Calculated properties

We ran PBE on BaO6SrTi2 [P4/mmm, tetragonal] (3 GPa) and found that its lattice constant a is 5.608 Å, its lattice constant c is 3.960 Å, its density is 5.556 g/cm³, its mean distance to the nearest neighbour is 2.144 Å, its shortest distance from Ti to its first shell of neighbours is 1.980 Å and its longest distance from Ti to its first shell of neighbours is 1.983 Å.
When CoCu3Ti2W2 [I4mm, tetragonal] is calculated with PBE, the lattice constant a is 4.407 Å, the lattice constant c is 11.52 Å, the density is 10.58 g/cm³ and the mean distance to the nearest neighbour is 2.547 Å.
When O4SiTi [C2, monoclinic] (+3% [001] uniaxial strain) is calculated with r2SCAN, the lattice constant a is 9.118 Å, the lattice constant b is 5.262 Å, the lattice constant c is 9.326 Å, the density is 2.077 g/cm³, the mean distance to the nearest neighbour is 1.692 Å and the shortest distance from Si to its first shell of neighbours is 1.610 Å.
When AlGaN2 [Cm, monoclinic] is calculated with PBE, the lattice constant a is 11.65 Å, the lattice constant b is 3.173 Å, the lattice constant c is 5.490 Å, the density is 4.626 g/cm³, the mean distance to the nearest neighbour is 1.918 Å and the β of the conventional cell is 118.1 °.
When Cd7S3Se2Te2 [Imm2, orthorhombic] (-0.5% isotropic strain within the (010) plane) is calculated with PBE, the lattice constant a is 4.365 Å, the lattice constant b is 30.94 Å, the lattice constant c is 6.143 Å, the density is 5.189 g/cm³, the mean distance to the nearest neighbour is 2.637 Å and the shortest distance from S to its first shell of neighbours is 2.570 Å.
We ran PBE+D3(BJ) on HfS3 [P21/m] (-2% uniaxial strain along [001]) and found that its lattice constant a is 5.055 Å, its lattice constant b is 3.582 Å, its lattice constant c is 8.698 Å, its density is 5.832 g/cm³, its mean distance to the nearest neighbour is 2.330 Å and its shortest distance from Hf to its first shell of neighbours is 2.574 Å. Experimentally, HfS3 (monoclinic ZrSe3-type, P21/m) has a = 5.114, b = 3.608, c = 8.974 Å (powder XRD, on the paper's own axes). Experimentally, unstrained HfS3 (P21/m) has a density of 5.7 g/cm³.
When AlBNP [P-6m2, hexagonal] (1 GPa) is calculated with PBE+D3(BJ), the lattice constant a is 3.155 Å, the lattice constant c is 6.685 Å, the density is 2.386 g/cm³, the mean distance to the nearest neighbour is 1.821 Å, the shortest distance from Al to its first shell of neighbours is 1.821 Å and the longest distance from Al to its first shell of neighbours is 1.821 Å.
We ran rVV10 on Mo3Se2Te6W [P3m1, trigonal] and found that its lattice constant a is 3.535 Å, its lattice constant c is 27.98 Å, its density is 7.652 g/cm³ and its mean distance to the nearest neighbour is 2.705 Å.